Computed values

CuC4N6 (P42/mnm), on the lattice of MnC4N6; PET-OMat-S+D3(BJ) (machine-learned potential); incompressibility 15 GPa
ZnMo₂N (P6₃/mmc); PBEsol; E_f -0.20 eV per atom
CTe2 (Cmce); rVV10; mean atomic volume 32.9 A^3/atom
Ni₂TiPdGe₂ (P-6m2); PET-OMat-S (machine-learned potential) (remark: without LO-TO splitting); ω_max(Γ) 278 cm⁻¹
B2 RuV (Pm-3m); r2SCAN; unit cell dimension a 2.986 Å; theoretical density 9.481 g/cm3; average nearest-neighbor distance 2.586 Å; vs expt.: a = 3 Å (diffraction)
Al₄RuRh₂ (R3m); r2SCAN+rVV10; mean atomic volume 14.3 A^3/atom
InAl2P2Sb (Imm2); PBE0; calculated energy gap 1.83 eV
Al₆CuRu₂ (C2/c), uniaxially strained by -1% along [010]; PET-OMat-S (machine-learned potential); strain energy 0.381 meV/atom; σ_uniaxial (tensile > 0) -0.664 GPa
ZnCd₆S₂Se₅ (R3m), biaxially strained by -2.4% in the (0001) plane; r2SCAN; strain along the (0001) plane normal 2.070 %
Hg₂NI (P6₃/mmc), lattice fixed to that of Hg₂NBr; GLLB-SC; calculated lowest direct bandgap 1.558 eV
Cd₃Hg₂Se₄Te (Imm2); Stillinger-Weber (force field); Voigt–Reuss–Hill shear modulus 23.10 GPa; Young's modulus (Voigt–Reuss–Hill average) 60.02 GPa; ν_VRH 0.299; vL (polycrystal) 3.449 km s⁻¹; aggregate shear-wave velocity VS 1.847 km s⁻¹; Debye temperature from elastic constants 199.9 K
Nb6Pd3Au (Amm2); MS0; mean atomic volume 16.7 A^3/atom
BiMgKI₆ (P312), biaxially strained by +0.5% in the (0001) plane; HSE06; strain along the (0001) plane normal -0.543 %
Cd₃SbCl₃ (Pm); PBEsol (remark: doubtful); average high-frequency dielectric constant 6.317; n_avg (long-wavelength limit, mean over directions) 2.513
Mn3Cu (Pmmn); mBEEF (remark: doubtful); density of electronic states g(E) within roughly 0.2 eV on either side of the Fermi level 0.718 states/eV per atom; spin polarization near the Fermi level -39.26 %; maximum site-projected spin moment 3.009 Bohr magnetons
Ag2MnCl4 (I-4); HSE06; average electron effective mass 0.41 m₀
SnAu₂In₂ (P3m1); PET-MAD-S 1.6 (machine-learned potential); C11 77.46 GPa; C12 67.12 GPa; C13 47.31 GPa; C33 67.77 GPa; C44 9.78 GPa
InAuZr (P4₂/mmc); PBEsol; mean atomic volume 22.8 A^3/atom
Ga₂ZnCo₉ (P4/mmm); PBEsol; density of electronic states g(E) within roughly 0.4 eV on either side of the Fermi level 1.444 states/eV per atom; spin polarization near the Fermi level -73.40 %; maximum site-projected spin moment 1.548 Bohr magnetons
AgSbSe (Pnma), uniaxially strained by +0.8% along [001]; HSE06; calculated lowest direct bandgap 0.680 eV
Al₅NiPt₂Co₂ (Amm2), uniaxially strained by +1.2% along [010]; HSE06; density of electronic states g(E) within roughly 0.2 eV on either side of the Fermi level 0.288 states/eV per atom; spin polarization near the Fermi level -9.41 %
Al₂S₃ (aluminium sulphide) (I4₁md); BLYP; average electron effective mass 0.46 m₀
LaMnPtGe2 (I-4m2); HSE06; net spin moment 0.00 μ_B/atom
RuCo3CuAl3 (P4mm); MACE-MPA-0 (machine-learned potential) (remark: without LO-TO splitting); ω_max(Γ) 365 cm⁻¹